Calculated properties

| Formula | Space group | Case | Theory | Mean atomic volume [Å³/atom] | measured |
|---|---|---|---|---|---|
| kyanite (Al2SiO5) | - | - | HSE06 | 9.2 | volume 9.17 Å³/atom (diffraction) |
| Ca3LaGdTh3Br24 | Pm | - | r2SCAN+rVV10 | 29.5 | - |
| tetragonal Ti17Ir18Sn | P4/mmm | - | PBEsol | 14.7 | - |
| tetragonal SrBi2 | P4/mmm | treated as non-magnetic | r2SCAN+rVV10 | 37.5 | - |
| orthorhombic SnGeTe2 | Pmn21 | - | optB86b-vdW | 29.8 | - |
| monoclinic Mg16ReSb7N24 | Pm | - | r2SCANh | 13.3 | - |
| orthorhombic CsLiI2 | Cmc21 | - | r2SCAN+rVV10 | 39.4 | - |
| triclinic Hf3O5F2 | P-1 | - | r2SCAN | 11.7 | - |
| tetragonal HfPd4PtPb2 | I4/mmm | - | r2SCAN | 20.3 | - |
| orthorhombic CuZn23O24 | Cmmm | - | r2SCANh | 9.6 | - |
| orthorhombic YCuSe2 | Pnma | - | r2SCAN | 23.5 | - |
| orthorhombic HoErWB6 | Pbam | - | r2SCAN+rVV10 | 10.7 | - |
| orthorhombic Y5Ni10Al2 | Imm2 | - | r2SCAN | 16.1 | - |
| monoclinic Sc3Hf2N5 | C2/m | - | r2SCAN | 11.4 | - |
| monoclinic Lu5Bi3S12 | Pm | - | r2SCAN+rVV10 | 23.0 | - |
| orthorhombic Ni2GeO4 | Imma | - | r2SCAN+U | 10.2 | - |